Simulation summary

Sc2VAsO8 in I-4; HSE06 hybrid DFT; lattice constant a: 4.830 Å; lattice constant c: 10.68 Å; density: 4.583 g/cm³; mean distance to the nearest neighbour: 1.790 Å; shortest distance from Sc to its first shell of neighbours: 2.174 Å; longest distance from Sc to its first shell of neighbours: 2.296 Å
HgZnSTe in R3m; r2SCAN meta-GGA; lattice constant a: 4.268 Å; lattice constant c: 20.70 Å; density: 6.495 g/cm³; mean distance to the nearest neighbour: 2.465 Å
La2Pd4CuGa3 in P-4m2; GGA-PBEsol; lattice constant a: 4.254 Å; lattice constant c: 10.37 Å; density: 8.635 g/cm³; mean distance to the nearest neighbour: 2.644 Å
β-MnB, all spins aligned parallel; GGA-PBEsol; lattice constant a: 5.359 Å; lattice constant b: 2.960 Å; lattice constant c: 4.070 Å; density: 6.765 g/cm³; mean distance to the nearest neighbour: 1.968 Å [measured: MnB (Pnma): a = 5.563, b = 2.977, c = 4.147 Å (300 K, diffraction, on the paper's own axes), density = 6.2 g/cm³ (288 K)]
rhombohedral BaBiO3; HSE06 hybrid DFT; lattice constant a: 6.176 Å; lattice constant c: 14.93 Å; density: 7.964 g/cm³; mean distance to the nearest neighbour: 2.250 Å; shortest distance from Bi to its first shell of neighbours: 2.111 Å; longest distance from Bi to its first shell of neighbours: 2.303 Å [measured: a = 6.173, c = 15.015 Å (diffraction); BaBiO3 (orthorhombic): density = 7.88 g/cm³]
Mo2Co in I4/mcm, -1.5% uniaxial deformation along [110]; r2SCAN meta-GGA; lattice constant a: 5.880 Å; lattice constant c: 4.778 Å; density: 10.09 g/cm³; mean distance to the nearest neighbour: 2.478 Å; shortest distance from Mo to its first shell of neighbours: 2.506 Å; longest distance from Mo to its first shell of neighbours: 3.164 Å
InGaMgO4 in R3m, biaxial ε_∥ = +0.8%, (0001) plane; r2SCAN meta-GGA; lattice constant a: 3.370 Å; lattice constant c: 25.09 Å; density: 5.508 g/cm³; mean distance to the nearest neighbour: 1.987 Å; shortest distance from O to its first shell of neighbours: 1.920 Å; longest distance from O to its first shell of neighbours: 2.195 Å
CoCuSn in I4mm, at 8 GPa; GGA-PBEsol; lattice constant a: 3.168 Å; lattice constant c: 7.971 Å; density: 10.01 g/cm³; mean distance to the nearest neighbour: 2.570 Å
PtAuF6 in R-3, under 4 GPa; r2SCAN meta-GGA; lattice constant a: 4.947 Å; density: 8.215 g/cm³; mean distance to the nearest neighbour: 1.981 Å
Ba2ZrSTe2Se in Immm; r2SCAN meta-GGA; lattice constant a: 5.021 Å; lattice constant b: 5.245 Å; lattice constant c: 17.61 Å; density: 5.243 g/cm³; mean distance to the nearest neighbour: 2.916 Å
NbW3Se6Te2 in P-6m2, -1.6% uniaxial strain along [1-100]; r2SCAN+D3(BJ); lattice constant a: 3.323 Å; lattice constant c: 27.02 Å; density: 8.713 g/cm³; mean distance to the nearest neighbour: 2.588 Å; shortest distance from Se to its first shell of neighbours: 2.527 Å; longest distance from Se to its first shell of neighbours: 2.547 Å
BeCuGaSe3 in Cc, biaxial ε_∥ = +1%, (001) plane; HSE06 hybrid DFT; lattice constant a: 6.747 Å; lattice constant b: 11.69 Å; lattice constant c: 6.654 Å; density: 5.096 g/cm³; mean distance to the nearest neighbour: 2.292 Å; shortest distance from Be to its first shell of neighbours: 2.209 Å
Mn7Ni in Pmmm; GGA-PBEsol (remark: doubtful); lattice constant a: 2.472 Å; lattice constant b: 4.940 Å; lattice constant c: 6.906 Å; density: 8.729 g/cm³; mean distance to the nearest neighbour: 2.449 Å; shortest distance from Ni to its first shell of neighbours: 2.468 Å
ordered YAs0.25Sb0.75 in Cmmm; r2SCAN meta-GGA; lattice constant a: 8.668 Å; lattice constant b: 12.24 Å; lattice constant c: 4.315 Å; density: 5.774 g/cm³; mean distance to the nearest neighbour: 3.023 Å
HfS2, sheet; r2SCAN meta-GGA; lattice constant a: 3.639 Å; mean distance to the nearest neighbour: 2.541 Å; height between the outermost atoms: 2.859 Å
6R-TaSe2, biaxial ε_∥ = -1%, (0001) plane; r2SCAN+D3(BJ); lattice constant a: 3.431 Å; lattice constant c: 38.02 Å; density: 8.709 g/cm³; mean distance to the nearest neighbour: 2.582 Å; shortest distance from Se to its first shell of neighbours: 2.580 Å; longest distance from Se to its first shell of neighbours: 2.587 Å [measured: unstrained TaSe2 (2H, P63/mmc): density = 8.66 g/cm³; unstrained TaSe2 (6R, R3m): a = 3.46 Å]
HfZr2S3Te3 in Cm; r2SCAN+D3(BJ); lattice constant a: 19.71 Å; lattice constant b: 3.786 Å; lattice constant c: 6.531 Å; density: 5.750 g/cm³; mean distance to the nearest neighbour: 2.645 Å; β of the conventional cell: 95.55 °
Pb2ZnO2Cl2 in C2/m, +3% biaxial strain in the (001) plane; r2SCAN+rVV10; lattice constant a: 11.84 Å; lattice constant b: 3.904 Å; lattice constant c: 7.354 Å; density: 6.803 g/cm³; mean distance to the nearest neighbour: 2.261 Å; shortest distance from Cl to its first shell of neighbours: 2.681 Å
HfTi2C2 in P3m1, under 5 GPa; r2SCAN meta-GGA; lattice constant a: 3.118 Å; lattice constant c: 15.34 Å; density: 7.670 g/cm³; mean distance to the nearest neighbour: 2.127 Å; shortest distance from Hf to its first shell of neighbours: 2.168 Å; longest distance from Hf to its first shell of neighbours: 2.298 Å
ZrVS2Se2 in P-3m1, +1% biaxial strain in the (0001) plane; rev-vdW-DF2; lattice constant a: 3.563 Å; lattice constant c: 11.72 Å; density: 4.692 g/cm³; mean distance to the nearest neighbour: 2.541 Å; shortest distance from Zr to its first shell of neighbours: 2.550 Å; longest distance from Zr to its first shell of neighbours: 2.550 Å
Al3Ga3S6TeSe2 in Cm, biaxial ε_∥ = +3%, (001) plane; HSE06 hybrid DFT; lattice constant a: 13.31 Å; lattice constant b: 11.48 Å; lattice constant c: 5.358 Å; density: 3.436 g/cm³; mean distance to the nearest neighbour: 2.332 Å; shortest distance from Te to its first shell of neighbours: 2.527 Å
SnSi4C in P3m1; r2SCAN+rVV10; lattice constant a: 3.404 Å; lattice constant c: 21.63 Å; density: 3.720 g/cm³; mean distance to the nearest neighbour: 2.179 Å; shortest distance from Sn to its first shell of neighbours: 2.327 Å; longest distance from Sn to its first shell of neighbours: 2.657 Å
PbSi7C3Ge5 in R3m, under 12 GPa; r2SCAN meta-GGA; lattice constant a: 3.562 Å; lattice constant c: 71.23 Å; density: 5.110 g/cm³; mean distance to the nearest neighbour: 2.083 Å; shortest distance from Si to its first shell of neighbours: 1.826 Å; longest distance from Si to its first shell of neighbours: 2.300 Å
Ru2CoAl3 in Cmmm; r2SCAN meta-GGA; lattice constant a: 4.138 Å; lattice constant b: 12.41 Å; lattice constant c: 2.964 Å; density: 7.461 g/cm³; mean distance to the nearest neighbour: 2.517 Å
Sc3Pt2In in P4/mmm; r2SCAN meta-GGA; lattice constant a: 3.330 Å; lattice constant c: 10.52 Å; density: 9.107 g/cm³; mean distance to the nearest neighbour: 2.877 Å
Hf2OCl5 in I4/mmm, biaxial ε_∥ = +2%, (001) plane; r2SCAN meta-GGA; lattice constant a: 7.139 Å; lattice constant c: 8.880 Å; density: 4.038 g/cm³; mean distance to the nearest neighbour: 2.308 Å; shortest distance from O to its first shell of neighbours: 1.930 Å; longest distance from O to its first shell of neighbours: 1.930 Å
Zn2GeO4 in R-3, -2% uniaxial deformation along [0001]; HSE06 hybrid DFT; lattice constant a: 14.39 Å; lattice constant c: 9.361 Å; density: 4.763 g/cm³; mean distance to the nearest neighbour: 1.804 Å; shortest distance from Zn to its first shell of neighbours: 1.939 Å; longest distance from Zn to its first shell of neighbours: 1.982 Å [measured: unstrained Zn2GeO4 (R-3): a = 14.22, c = 9.48 Å, density = 4.823 g/cm³]
Rb3SbF6 in R3; HSE06 hybrid DFT; lattice constant a: 6.868 Å; lattice constant c: 15.72 Å; density: 3.819 g/cm³; mean distance to the nearest neighbour: 2.350 Å
CsUO3Br in P21/m, +3% uniaxial deformation along [010]; r2SCAN meta-GGA; lattice constant a: 7.715 Å; lattice constant b: 4.312 Å; lattice constant c: 9.257 Å; density: 5.583 g/cm³; mean distance to the nearest neighbour: 2.289 Å; shortest distance from Br to its first shell of neighbours: 3.074 Å
rock-salt CdS in Fm-3m; HSE06 hybrid DFT; lattice constant a: 5.459 Å; density: 5.899 g/cm³; mean distance to the nearest neighbour: 2.729 Å; shortest distance from Cd to its first shell of neighbours: 2.729 Å; longest distance from Cd to its first shell of neighbours: 2.729 Å [measured: a = 5.464 Å (powder); CdS (greenockite, hexagonal, P63mc): density = 4.82 g/cm³]
Y5P4Sb in R-3m; r2SCAN meta-GGA; lattice constant a: 4.060 Å; lattice constant c: 50.73 Å; density: 4.749 g/cm³; mean distance to the nearest neighbour: 2.855 Å; shortest distance from Y to its first shell of neighbours: 2.816 Å; longest distance from Y to its first shell of neighbours: 3.079 Å
TiZnAl in P63/mmc, +1% uniaxial deformation along [1-100]; r2SCAN meta-GGA; lattice constant a: 4.281 Å; lattice constant c: 5.852 Å; density: 5.045 g/cm³; mean distance to the nearest neighbour: 2.592 Å; shortest distance from Zn to its first shell of neighbours: 2.460 Å; longest distance from Zn to its first shell of neighbours: 2.472 Å